PtPdW (space group Cmcm, orthorhombic) was studied in LDA, where its ΔEf equals -0.3 eV/atom.

PtHf2Te6 (space group P-3m1, trigonal) was studied in rVV10 (remark: without LO-TO splitting), where its maximum zone-center phonon frequency (no LO-TO splitting) equals 174 cm-1.

Within PET-OMat-S+D3(BJ) (machine-learned potential), TeO2 (space group C2/c, monoclinic) is found to have an atomic volume of 16 A^3/atom. When TeO2 (P41212) is measured, the volume is 14.70 Å³/atom (diffraction).

Within PBEsol, InCuSc2 (space group P4/mmm, tetragonal) (under an applied pressure of 1 GPa) is found to have a computed electronic band gap of 0.0 eV.